Computed values

Crystal	Symmetry	System	Functional	Remark	Bulk modulus B [GPa]	experimental value
Hf2AlN	R-3m	-	HSE06 hybrid DFT	-	160	-
ordered Sn<sub>0.5</sub>Si<sub>0.5</sub>S<sub>2</sub>	I-4	-	PET-OMAD-S (machine-learned potential)	-	19	-
ordered Cs<sub>0.5</sub>Li<sub>0.5</sub>I	Immm	-	GGA-PBEsol	-	13	-
Ga4AlAs5	I-4	-	GFN1-xTB (tight binding)	-	51	-
Ga7N2P4As	R3m	-	GGA-PBEsol	-	93	-
I1 La1 Na2 O6	R-3	-	MACE-MPA-0 (machine-learned potential)	-	76	-
Ge1 Pb3 Sn4	Pmm2	-	PET-OMat-S (machine-learned potential)	-	32	-
ordered ZnS<sub>0.2</sub>Te<sub>0.8</sub>	I-4	-	Stillinger-Weber (force field)	-	70	-
V5 Zn1	Cmmm	-	GGA-PBEsol	-	180	-
YAlO<sub>3</sub> (yttrium orthoaluminate)	Imma	-	SevenNet-0 (machine-learned potential)	-	182	YAlO3 (Pnma): bulk modulus = 192 GPa (isothermal equation of state from diffraction to 8.8 GPa)
Au3 V1	I4/mmm	-	SevenNet-l3i5 (machine-learned potential)	not the ground state; doubtful: it relaxed to a cell whose proportions differ from the given one's by over 8%	129	-
OsO2	Pa-3	-	GGA-PBEsol	-	347	-
Tl2 Zn1	I4/mcm	-	PET-OMat-S (machine-learned potential)	-	30	-
Hg4Se3Te	R3m	-	BEEF-vdW	-	34	-
Li1 O4 Sc1 Zn2	I-42m	-	MACE-MPA-0 (machine-learned potential)	-	101	-
Cd3 Mg2 Se6 Zn1	C222	-	GGA-PBEsol	-	52	-
Cd1 Hg2 Se1 Te3 Zn1	Cm	-	N12	-	41	-
Ba4 Br1 I1 P2	P2/m	-	GGA-PBEsol	-	29	-
Hf1 O6 Pb2 Zr1	R3	-	GGA-PBEsol	-	40	-
ordered Sr<sub>0.5</sub>Ca<sub>0.5</sub>Cl<sub>2</sub>	P4/nmm	(2+2) SL	PET-MAD-S 1.6 (machine-learned potential)	-	42	-
As1 Br3 Sr3	Pm-3m	-	HISS	-	32	-
Mg6 O8 Pb1	Fm-3m	-	GGA-PBEsol	-	124	-
Hf1 Pd3	Pm-3m	-	r2SCAN meta-GGA	-	200	-
HfAg2In	Fm-3m	-	PET-OMAD-S (machine-learned potential)	-	113	-
Cu2 V1 Zn3	P4/mmm	-	PET-MAD-S 1.6 (machine-learned potential)	-	125	-
Nb3 O12 Ta3 Zr2	P1	-	GGA-PBEsol	-	145	-
GeInSbSe	P3m1	-	SevenNet-0+D3(BJ) (machine-learned potential)	-	32	-
TaIrGe	F-43m	-	PET-OMAD-S (machine-learned potential)	-	228	-
Hf1 In2 O5	Cmcm	-	PET-OMAD-S (machine-learned potential)	-	156	-
Cr1 W3	Fm-3m	-	GGA-PBEsol	-	308	-
I1 Li1 Mg1 Te1	R3m	-	GGA-PBEsol	-	24	-
Ba3MgO4	Pm-3m	-	rigid-ion Morse (force field)	-	62	-